Within TPSS, orthorhombic chromium diantimonide (Pnnm) (remark: not the ground state) is found to have a DOS near E_F (about ±0.2 eV) of 0.514 states/eV per atom, a spin polarisation near the Fermi level of -90.27 % and a maximum site-projected spin moment of 2.067 μ_B. In experiments on it, the ordered moment is 1.94 μB (marcasite, for Cr, neutron diffraction).

orthorhombic intermetallic MnPtNi₂ (Pmm2) was studied in PW91, where its net spin moment equals 1.19 μB per atom.

Within PBE+D3(BJ), trigonal Hf₃S₄Se₂ (P-3m1) (P-3m1 order with 33% unlike pairs) is found to have a CBM effective mass of 0.55 m0.

Within GW (G0W0 from PBE), ZnO (F-43m) is found to have a computed direct gap E_g,dir of 1.722 eV. In experiments on it, the band gap is 3.27 eV (zinc blende).

monoclinic MoWS₂Se₂ (Cm) (+3.6% uniaxial strain along [001]) was studied in GFN1-xTB (tight binding), where its V/N equals 18.5 Å3/atom.

Within PBEsol, orthorhombic SnSiO₄ (Imm2) is found to have a V/N of 20.9 Å3/atom.

Within HSE06+D3(BJ), monoclinic GaAl₂In₃Sb₃As₃ (Cm) is found to have a computed VBM–CBM gap of 0.00 eV.

Within LDA, a sheet of BN is found to have a VBM depth below vacuum of 6.09 eV.

Within vdW-DF, trigonal ReWSe₃Te (P3m1) is found to have a DOS near E_F (about ±0.2 eV) of 0.536 states/eV per atom, a spin polarisation near the Fermi level of 4.06 % and a maximum site-projected spin moment of 0.146 μ_B.

Within PBE, a freestanding sheet of indium monoselenide (-2% biaxial strain in its plane) is found to have a strain energy of 6.023 meV atom⁻¹ and a mean normal membrane stress (tension positive) of -1.371 N/m.

wurtzite zinc selenide was studied in MACE-MPA-0+D3(BJ) (machine-learned potential), where its elastic tensor component C44 equals 22.85 GPa, its Hill-averaged Poisson ratio equals 0.327, its v_L (polycrystal) equals 4.405 km s⁻¹, its polycrystalline shear wave velocity equals 2.236 km s⁻¹ and its Debye temperature Θ_D from the average sound velocity equals 262.7 K. As measured, ZnSe (F-43m) has a longitudinal speed of sound of 4.37 km/s, a transverse speed of sound of 2.46 km/s and a Debye temperature of 276 K (calorimetric, T→0 limit from published cryogenic heat capacities). As measured, ZnSe (sphalerite, F-43m) has a Poisson's ratio of 0.28 (CVD material).

trigonal ZnHgTe₂ (zinc mercury telluride) (P3m1) (on the lattice of CdHgTe2) was studied in PBEsol, where its isotropic shear modulus μ (Hill approximation) equals 16.57 GPa, its E_Hill equals 41.24 GPa, its elastic tensor component C11 equals 48.41 GPa, its elastic tensor component C12 equals 17.66 GPa, its elastic tensor component C13 equals 11.91 GPa and its elastic tensor component C33 equals 62.85 GPa.

Within GFN1-xTB (tight binding), cubic palladium (Im-3m) is found to have a V/N of 15.8 Å3/atom. Experimentally, Pd (Fm-3m) has a volume of 14.71 Å³/atom (diffraction).

Within PBE, FePt (Pm-3m) (on the lattice of FeNi) is found to have a DOS near E_F (about ±0.2 eV) of 1.312 states/eV per atom, a mean magnitude of the group velocity on the Fermi surface of 3.601 10⁵ m/s and a maximum site-projected spin moment of 2.525 μ_B. Measurements on unstrained FePt (CuAuI type, P4/mmm) find an ordered moment of 2.8 μB (for Fe, 300 K, atomically ordered).

InFeSe2 (I4/mcm) was studied in MACE-MPA-0 (machine-learned potential), where its lowest zone-center optical phonon frequency (negative if imaginary) equals -67.73 cm⁻¹.

perovskite BaZrS3 (Pnma) was studied in PBEsol, where its CBM effective mass equals 0.26 m0.